According to PBEsol, WNi2Ag (P4/mmm, tetragonal) has a volume per atom of 13 Å^3/atom. At the LDA level, Sn2S3 (C2/m) shows a volume per atom of 23 Å^3/atom. When Sn2S3 (Pnma) is measured, the volume is 23.34 Å³/atom (diffraction). According to PBEsol, HfIr7 (Fm-3m, cubic) has a volume per atom of 15 Å^3/atom. According to PBEsol, RbCdSbBr3Cl3 (P1, triclinic) has a volume per atom of 35 Å^3/atom. According to r²SCAN, RbKCaSnO4 (P2/m, monoclinic) (+3% equibiaxial strain in (001)) has a volume per atom of 16 Å^3/atom. According to GFN1-xTB (tight binding), TiSe2 (P4_2/mnm, tetragonal) (remark: doubtful: it relaxed to a cell whose proportions differ from the given one's by over 8%) has a volume per atom of 21 Å^3/atom. When TiSe2 (P-3m1) is measured, the volume is 21.80 Å³/atom (diffraction). At the PET-OMAD-S (machine-learned potential) level, CaAuZn3 (I4mm) shows a volume per atom of 19 Å^3/atom. According to PBEsol, Ta3Nb3Pt2 (Pmm2) has a volume per atom of 17 Å^3/atom. At the rVV10 level, Ti3Te2 (I4/mmm) shows a volume per atom of 23 Å^3/atom. According to vdW-DF2, Y2ZnAlC (P4/mmm, tetragonal) has a volume per atom of 20 Å^3/atom. According to HSE06, Y2AlSi2 (Immm, orthorhombic) has a volume per atom of 20 Å^3/atom. Experiment gives it a volume of 20.17 Å³/atom (diffraction). According to r²SCAN, CuSnO2 (P6_3/mmc, hexagonal) has a volume per atom of 13 Å^3/atom. According to PBEsol, Sn3InO (Pm-3m) (-1% biaxial strain in the (001) plane) has a volume per atom of 22 Å^3/atom. According to PBEsol, CdGeP2 chalcopyrite has a volume per atom of 22 Å^3/atom. In experiments on it, the volume is 22.15 Å³/atom (diffraction). According to SevenNet-l3i5 (machine-learned potential), SrTa2O6 (P4/mmm, tetragonal) has a volume per atom of 14 Å^3/atom. Experiment gives SrTa2O6 (Pnma) a volume of 13.12 Å³/atom (diffraction). At the r²SCAN level, Hf2W (I4/mmm, tetragonal) shows a volume per atom of 20 Å^3/atom.